Calculated properties

- A15 V3Si (Pm-3n), -3% uniaxial strain along [110]: r2SCAN+D3(BJ)-ATM cell volume per atom 12.6 Å3/atom; vs expt.: unstrained V3Si (Pm-3n): volume = 13.15 Å³/atom (diffraction)
- tetragonal Ir2 Ti1 W1 Y1 (I-4m2): r2SCAN meta-GGA cell volume per atom 19.3 Å3/atom
- SrNiSi3 (Fmm2): HSE06 hybrid DFT cell volume per atom 16.9 Å3/atom
- tetragonal Ag1 C2 Na1 (P4/mmm): vdW-DF2 cell volume per atom 19.5 Å3/atom
- WPt2 (Immm), -2.25% uniaxial strain along [100]: HSE06 hybrid DFT cell volume per atom 14.9 Å3/atom
- tetragonal Co4 Ga1 In5 Mn2 (I4/mmm): SevenNet-l3i5 (machine-learned potential) cell volume per atom 15.6 Å3/atom
- Rb2NaRhI6 (P-3m1): r2SCAN+D3(BJ) cell volume per atom 40.0 Å3/atom
- cubic Ga1 Hf1 Li1 Pd1 (F-43m): DFT (PBEsol) cell volume per atom 15.2 Å3/atom
- SnCo3Ge2 (P6/mmm): r2SCAN+rVV10 cell volume per atom 14.2 Å3/atom
- C49-TiSi2: DFT (PBEsol) cell volume per atom 13.9 Å3/atom; vs expt.: TiSi2 (Fddd): volume = 14.14 Å³/atom (diffraction)
- trigonal Cs1 I6 Sc1 Sr1 (P312): DFT (PBEsol) cell volume per atom 50.3 Å3/atom
- BaCdCu2Hg (F222): DFT (PBEsol) cell volume per atom 22.2 Å3/atom
- InGa3Al2P6 (Cm): r2SCAN meta-GGA cell volume per atom 21.2 Å3/atom
- orthorhombic Cs2 Pt1 S2 (Immm): DFT-LDA cell volume per atom 26.8 Å3/atom
- hexagonal close-packed Al, uniaxial strain ε = -0.8% along [0001]: HSE06 hybrid DFT cell volume per atom 16.3 Å3/atom; vs expt.: unstrained Al (Fm-3m): volume = 16.41 Å³/atom (diffraction)
- chalcopyrite CuAlSe2, uniaxial strain ε = +2.25% along [110]: r2SCAN meta-GGA cell volume per atom 21.8 Å3/atom; vs expt.: unstrained CuAlSe2 (I-42d): volume = 21.54 Å³/atom (diffraction)
- tetragonal Cu1 Mo1 Ni2 (P4/mmm): WC cell volume per atom 11.9 Å3/atom
- trigonal Sc2 Te3 (P-3m1): r2SCAN+D3(BJ) cell volume per atom 30.5 Å3/atom; vs expt.: Sc2 Te3 (Fddd): volume = 29.41 Å³/atom (298 K, diffraction)
- rhombohedral C2 Si1 Ti1 (R3m), at a pressure of 12 GPa: PET-OMat-S (machine-learned potential) cell volume per atom 11.2 Å3/atom
- AgInCl4 (I-4), at 1.5 GPa: DFT (PBEsol) cell volume per atom 26.0 Å3/atom
- orthorhombic Ca3 Mg1 O4 (Cmmm), uniaxial strain ε = +1.6% along [001]: DFT (PBEsol) cell volume per atom 12.7 Å3/atom
- tetragonal Hf3 N4 Ti1 (P4/mmm): optB88-vdW cell volume per atom 11.2 Å3/atom
- cubic Se4 Tl3 V1 (I-43m): TM cell volume per atom 28.5 Å3/atom
- BaHfAu2Ga2 (P-6m2): r2SCAN meta-GGA cell volume per atom 22.8 Å3/atom